Computed values

[DFT (PBEsol)] Pd4In in P-6m2: density of states within about 0.2 eV of the Fermi level = 1.219 states/eV per atom
[PET-OMat-S (machine-learned potential)] MgFeO2 in P4/mmm (remark: without LO-TO splitting): highest zone-center phonon = 662 cm⁻¹
[optB88-vdW] TaW2N3 in Cm: density of states within about 0.2 eV of the Fermi level = 0.445 states/eV per atom
[DFT (PBEsol)] PbSe, 2D form, biaxial strain ε∥ = +2.4%: ionization energy = 4.68 eV
[GFN1-xTB (tight binding)] ordered Ga0.5Al0.5As in P3m1: volume = 22.8 Å³ per atom
[r2SCAN meta-GGA] Cs2Tl2Br3Cl3 in Fmm2: volume = 37.4 Å³ per atom
[DFT (PBEsol)] wurtzite Si0.5Ge0.5: density = 3.903 g/cm³, mean distance to the nearest neighbour = 2.401 Å, lattice constant a = 3.913 Å, lattice constant c = 6.461 Å, shortest distance from Si to another atom = 2.401 Å
[PET-OMAD-S (machine-learned potential)] Ni2Ge in P6_3/mmc, +1% uniaxial strain parallel to [0001]: energy relative to the unstrained cell = 0.803 meV/atom, uniaxial stress, positive in tension = 2.235 GPa
[SevenNet-l3i5 (machine-learned potential)] MgMnSe2 in P-4m2, under 1.5 GPa: volume = 25.7 Å³ per atom
[DFT (PBE)] CuPt-type In0.5Ga0.5As, (0001) biaxial strain, ε = +0.5% (remark: without LO-TO splitting): highest zone-center phonon = 234 cm⁻¹
[DFT (PBEsol)] CuIn4AuSn4 in C2, (001) biaxial strain, ε = -0.75%: mean in-plane stress, positive in tension = -0.729 GPa
[B3LYP] wurtzite CuCl in P63mc, +1% biaxial strain in the (0001) plane: calculated smallest direct gap = 2.023 eV; vs expt.: unstrained CuCl (F-43m): band gap = 3.4 eV (direct)
[PBEsol+D3] orthorhombic SiSe2 in Ibam, (001) biaxial strain, ε = -1.5% (remark: doubtful: it relaxed to a cell whose proportions differ from the given one's by over 8%): hole mass (harmonic mean over directions) = 0.915 m_e, energy relative to the unstrained cell = 1.644 meV/atom, mean in-plane stress, positive in tension = -0.781 GPa
[DFT (PBEsol)] Cr2Te3 in R-3: density of states within about 0.2 eV of the Fermi level = 0.304 states/eV per atom, spin polarisation near the Fermi level = 47.65 %, largest spin moment on one atom = 2.628 μB; vs expt.: Cr2Te3 (P-31c): ordered moment = 2.78 μB (for Cr, the largest of three Cr sites, by neutron scattering, on a single crystal)
[DFT (PBEsol)] LuYAl2O6 in P4/mmm: lattice constant a = 3.658 Å, lattice constant c = 7.315 Å, density = 7.022 g/cm³, mean distance to the nearest neighbour = 1.976 Å, shortest distance from O to its first shell of neighbours = 1.816 Å, longest distance from O to its first shell of neighbours = 1.841 Å
[DFT (PBEsol)] ZnCdSn2O6 in R3: calculated band gap = 1.19 eV
[r2SCAN meta-GGA] Cu3HgC in Pm-3m, (001) biaxial strain, ε = -1.2%: density of states within about 0.2 eV of the Fermi level = 0.279 states/eV per atom
[DFT (PBE)] ordered ZnSe0.4Te0.6 in Cm: density = 5.328 g/cm³, mean distance to the nearest neighbour = 2.545 Å, lattice constant a = 14.08 Å, lattice constant b = 4.253 Å, lattice constant c = 10.39 Å, β of the conventional cell = 119.7 °
[DFT (PBEsol)] Cd5ZnTe6 in R3: calculated band gap = 0.73 eV
[DFT-LDA] YGa2N3 in P-3m1: calculated band gap = 0.93 eV
[PBE+D3(BJ)] Bi2Ga2Al2Se9 in Pbam: calculated smallest direct gap = 0.514 eV
[GFN1-xTB (tight binding)] ordered Ge0.4Si0.6 in R3m, (0001) biaxial strain, ε = -1.2%: calculated smallest direct gap = 0.987 eV
[SCAN] ordered Sn0.75Si0.25 in P3m1, -3% (0001) biaxial strain, out-of-plane dimension fixed: energy relative to the unstrained cell = 24.26 meV/atom, mean in-plane stress, positive in tension = -4.395 GPa
[optB86b-vdW] CrI3 in R-3: magnetic moment = 0.75 μB per atom; vs expt.: saturation moment per atom = 0.775 μB (BiI3 type)